Simulation summary

| Formula | Space group | measured | Functional | Volume [Å³/atom] |
|---|---|---|---|---|
| CuSb3Zr2 | P-4m2 | volume = 22.51 Å³/atom (diffraction) | HSEsol | 21.4 |